DFT results

## PtAuCuIn in No. 22
AM05 results
near-Fermi-level density of states (DOS, window half-width ≈ 0.4 eV): 0.311 states/eV per atom

## TiTe<sub>3</sub> in No. 11
rVV10 results
near-Fermi-level density of states (DOS, window half-width ≈ 0.4 eV): 0.416 states/eV per atom
max. Γ phonon freq. (computed cell): 237.1 cm-1

## V3GaC2 in P63/mmc
SOGGA11 results
near-Fermi-level density of states (DOS, window half-width ≈ 0.4 eV): 0.632 states/eV per atom

## LaAu2ZnGa in F222
AM05 results
near-Fermi-level density of states (DOS, window half-width ≈ 0.4 eV): 0.595 states/eV per atom

## HfTi<sub>4</sub>MoN<sub>6</sub> in No. 123
DFT-LDA results
near-Fermi-level density of states (DOS, window half-width ≈ 0.4 eV): 0.484 states/eV per atom

## Sc<sub>4</sub>Ir in No. 2
GGA-PBEsol results
near-Fermi-level density of states (DOS, window half-width ≈ 0.4 eV): 1.116 states/eV per atom
max. Γ phonon freq. (computed cell): 257.4 cm-1

## Cu<sub>2</sub>SnSeTe<sub>2</sub> in No. 36
r²SCAN results
near-Fermi-level density of states (DOS, window half-width ≈ 0.4 eV): 0.251 states/eV per atom

## Au<sub>4</sub>Al<sub>2</sub>Sn<sub>3</sub>BiSb<sub>2</sub> in No. 121
GGA-PBEsol results
near-Fermi-level density of states (DOS, window half-width ≈ 0.4 eV): 0.400 states/eV per atom

## In<sub>3</sub>Al<sub>3</sub>N<sub>2</sub>As<sub>4</sub> in No. 156
DFT-LDA results
near-Fermi-level density of states (DOS, window half-width ≈ 0.4 eV): 0.072 states/eV per atom

## VCu3Zn2 in P4/mmm
SCAN results
near-Fermi-level density of states (DOS, window half-width ≈ 0.4 eV): 0.495 states/eV per atom

## diamond cubic Sn
HSE results
near-Fermi-level density of states (DOS, window half-width ≈ 0.4 eV): 0.051 states/eV per atom

## Sc<sub>6</sub>As<sub>2</sub>PSb<sub>3</sub> in No. 12
GGA-PBEsol results
near-Fermi-level density of states (DOS, window half-width ≈ 0.4 eV): 0.249 states/eV per atom
shear modulus (VRH average): 45.72 GPa
VRH Young's modulus: 116.0 GPa
Hill-averaged Poisson ratio: 0.269
speed of sound (longitudinal, polycrystalline): 5.268 km/s
isotropic aggregate V<sub>S</sub>: 2.963 km/s

## Ti6HfNb2In3 in Cmmm, +1.2% biaxial strain in the (001) plane
rev-vdW-DF2 results
near-Fermi-level density of states (DOS, window half-width ≈ 0.4 eV): 1.227 states/eV per atom

## Ba<sub>8</sub>SbAs<sub>3</sub> in No. 38
rVV10 results
near-Fermi-level density of states (DOS, window half-width ≈ 0.4 eV): 0.681 states/eV per atom

## VRuPtAu in Pmmm
GGA-PBEsol results
near-Fermi-level density of states (DOS, window half-width ≈ 0.4 eV): 0.974 states/eV per atom
spin polarization ratio near the Fermi energy: 39.52 %
max. Γ phonon freq. (computed cell): 240.3 cm-1
maximum spin magnetic moment on a single atom: 0.858 Bohr magnetons

## Y<sub>3</sub>Au<sub>3</sub>Ag<sub>3</sub>Al<sub>2</sub>Ga in No. 44
TM results
near-Fermi-level density of states (DOS, window half-width ≈ 0.4 eV): 0.379 states/eV per atom

## Au<sub>5</sub>Sn in No. 2
HSE12 results
near-Fermi-level density of states (DOS, window half-width ≈ 0.4 eV): 0.257 states/eV per atom

## MgZn3Zr4Rh4 in I4mm, -2.4% uniaxial strain along [001], other dimensions held
GGA-PBEsol results
near-Fermi-level density of states (DOS, window half-width ≈ 0.4 eV): 0.587 states/eV per atom
E<sub>strain</sub>: 6.348 meV atom⁻¹
tension-positive uniaxial stress: -5.375 GPa

## Ni<sub>6</sub>InSb in No. 187
r²SCAN results
near-Fermi-level density of states (DOS, window half-width ≈ 0.4 eV): 0.860 states/eV per atom
max. Γ phonon freq. (computed cell): 268.0 cm-1
mixing energy relative to Ni<sub>3</sub>In and Ni<sub>3</sub>Sb in the P63/mmc structure: -17.60 meV atom⁻¹

## Ge5Pb3C6 in Cm
HSE results
near-Fermi-level density of states (DOS, window half-width ≈ 0.4 eV): 0.164 states/eV per atom

## Mg6Ti2NbPb3 in C2/m
r2SCAN+rVV10 results
near-Fermi-level density of states (DOS, window half-width ≈ 0.4 eV): 0.602 states/eV per atom

## MoTaNbC<sub>3</sub> in No. 164
GGA-PBEsol results
near-Fermi-level density of states (DOS, window half-width ≈ 0.4 eV): 0.416 states/eV per atom
shear modulus (VRH average): 210.3 GPa
VRH Young's modulus: 523.1 GPa
elastic stiffness c11: 602.2 GPa
elastic stiffness c12: 186.0 GPa
elastic stiffness c13: 231.9 GPa

## CaLa<sub>2</sub>Zn in No. 123
rVV10+U results
near-Fermi-level density of states (DOS, window half-width ≈ 0.4 eV): 1.319 states/eV per atom

## NiPd2O4 in Cmmm
r2SCAN+rVV10 results
near-Fermi-level density of states (DOS, window half-width ≈ 0.4 eV): 0.594 states/eV per atom

## BaCaMo<sub>4</sub>O<sub>8</sub> in No. 38, uniaxial strain ∥ [001]: +1.2%
r²SCAN results
near-Fermi-level density of states (DOS, window half-width ≈ 0.4 eV): 0.303 states/eV per atom

## Al<sub>2</sub>SbAs in No. 123
r²SCAN results
near-Fermi-level density of states (DOS, window half-width ≈ 0.4 eV): 0.418 states/eV per atom
max. Γ phonon freq. (computed cell): 268.7 cm-1

## ZrTiSe5S in Pm
rVV10 results
near-Fermi-level density of states (DOS, window half-width ≈ 0.4 eV): 0.151 states/eV per atom
shear modulus (VRH average): 20.25 GPa
VRH Young's modulus: 51.36 GPa
max. Γ phonon freq. (computed cell): 401.4 cm-1
mixing energy relative to ZrTiS<sub>6</sub> and ZrTiSe<sub>6</sub> in the Pm structure: 10.99 meV atom⁻¹
Hill-averaged Poisson ratio: 0.268

## MnPt in P4/mmm
r²SCAN results
near-Fermi-level density of states (DOS, window half-width ≈ 0.4 eV): 0.338 states/eV per atom
maximum spin magnetic moment on a single atom: 4.109 Bohr magnetons
measured: ordered moment = 4.3 μB (powder, for Mn, 295 K, neutron diffraction)

## In4Ni4BiSb3 in P-43m
r2SCAN-L results
near-Fermi-level density of states (DOS, window half-width ≈ 0.4 eV): 0.436 states/eV per atom

## Ga2Sb4N3As3 in Pmm2, on the lattice of Ga2Al4N3As3
GGA-PBEsol results
near-Fermi-level density of states (DOS, window half-width ≈ 0.4 eV): 0.345 states/eV per atom

## Ba2Ga3Si in P6/mmm, -1% biaxial strain in the (11-20) plane
optPBE-vdW results
near-Fermi-level density of states (DOS, window half-width ≈ 0.4 eV): 0.493 states/eV per atom
E<sub>strain</sub>: 1.728 meV atom⁻¹
average in-plane stress (tensile positive): -0.971 GPa

## HfZr<sub>4</sub>WN<sub>6</sub> in No. 156
WC results
near-Fermi-level density of states (DOS, window half-width ≈ 0.4 eV): 0.354 states/eV per atom